rhombohedral tetraaluminium tricarbide
functional: r2SCAN+rVV10
formation energy: -0.23 eV per atom
expt.: formation enthalpy = -209 kJ/mol (298 K)

TiTl$_2$F$_6$ [P$\bar{3}$m1, No. 164]
functional: r²SCAN
shear modulus: 11 GPa
Young's modulus: 31 GPa

Ba$_4$Se$_3$Br [I4/mmm, No. 139]
functional: r2SCAN+rVV10
net magnetic moment: 0.00 μB per atom

Cd$_8$Te$_7$Se [F$\bar{4}$3m, No. 216]
functional: r2SCAN+rVV10
density: 5.74 g/cm³
energy above competing phases: 7 meV/atom
cohesive energy: 2.45 eV/atom

Sn$_3$Ti$_7$H$_2$ [Cmmm, No. 65]
functional: r2SCAN, with independent particles
film's extinction coefficient k at 193 nm: 2.19
film's refractive index n at 193 nm: 1.84

NpAgCsS$_3$ [Cmcm, No. 63]
functional: r2SCAN+rVV10
formation energy: -1.47 eV per atom

ZrHf$_3$O$_8$ [I$\bar{4}$2m, No. 121]
functional: DD-r2SCANH with spin-orbit coupling
theoretical band gap: 6.93 eV

ZrY$_2$O$_5$ [P2$_1$/c, No. 14]
functional: HSEsol
net magnetic moment: 0.00 μB per atom

nitratine (nitrate of soda) [R$\bar{3}$c, No. 167]
functional: r²SCAN
density: 2.32 g/cm³
energy above competing phases: -249 meV/atom
cohesive energy: 3.88 eV/atom
expt.: density = 2.25 g/cm³ (nitratine, specific gravity), cohesive energy = 1795.4 kJ/mol, or 3.7216 eV per atom (298 K)

C15 Co$_2$Sc, treated as non-magnetic
functional: r²SCAN
formation energy: -0.13 eV per atom
expt.: Co2Sc (Fd-3m): formation enthalpy = -97.49 kJ/mol, or -0.3368 eV/atom (powder, direct synthesis calorimetry)

Mn$_2$PbO$_6$ [P$\bar{3}$1m, No. 162]
functional: r2SCAN+U
density: 7.11 g/cm³
energy above competing phases: -30 meV/atom

2H-silver aluminium oxide
functional: a model fitted to full electron-phonon transport (PBEsol, on bands fitted to HSE06's)
best power factor with electrons, as a mean over directions, by a model fitted to full matrix elements: 7.3 μW/(cm K²)

NdGaO3 [Pnma]
functional: r2SCANh
electronic permittivity: 4.27
lowest optical vibration at Γ: 96 cm⁻¹
highest vibration at Γ, with the longitudinal shift: 712 cm⁻¹
expt.: electronic permittivity = 4.41 (along c, 295 K, infrared generalized ellipsometry)

HgAs$_2$O$_6$ [P$\bar{3}$1m, No. 162]
functional: r2SCAN, without spin-orbit coupling, over all directions
mean electron effective mass: 0.23 electron masses

Hf$_3$GeO$_8$ [I$\bar{4}$2m, No. 121]
functional: the Bethe-Salpeter equation (on r2SCAN's bands)
binding energy of the lowest singlet exciton by the Bethe-Salpeter equation: 0.781 eV
height of the lowest singlet exciton above the lowest triplet: 50.1 meV
best-polarised oscillator strength of the first bright exciton: 4.2 per nm³
total oscillator strength of the first bright exciton: 1.41 per nm³
separation of the lowest singlet from the first that isn't dark: 0.000 meV
height of the first bright exciton above the lowest singlet: 197 meV

HgMgSe$_2$ [P$\bar{4}$m2, No. 115], start: r²SCAN
functional: G₀W₀@r2SCAN
least direct gap by G0W0 from r2SCAN: 1.84 eV
excess of the least direct gap over the band gap by G0W0 from r2SCAN: 0.00 eV

SnSi$_2$O$_6$ [C2/c, No. 15]
functional: r²SCAN
formation energy: -2.59 eV per atom

Mg2GaSbN4 [Pc], (010) surface
functional: r²SCAN
ionization potential: 5.32 eV

manganese orthotitanate [Imma, No. 74]
functional: r2SCAN+U, with HSE06's ε∞
static dielectric constant: 98.1

TlAgCdTe3 [Cm]
functional: HSE
theoretical band gap: 0.27 eV

Ba$_3$As$_4$O$_{12}$ [Im$\bar{3}$m, No. 229]
functional: r²SCAN
net magnetic moment: 0.00 μB per atom

HgAg$_4$Ge$_2$S$_7$ [Cc, No. 9]
functional: r²SCAN
volume: 22.7 Å³ per atom
expt.: volume = 22.32 Å³/atom (diffraction)

BiPd$_2$Ca$_2$ [Fdd2, No. 43]
functional: r²SCAN
mean ε2 of the transitions between bands from 800 to 2500 nm: 28.6
mean absorption of a small sphere in water from 700 to 1350 nm: 7.0 μm² per μm³
mean absorption of a small sphere in water from 400 to 700 nm: 23.0 μm² per μm³

GaCdSbS [Pmn2$_1$, No. 31]
functional: r2SCAN+rVV10
volume: 26.6 Å³ per atom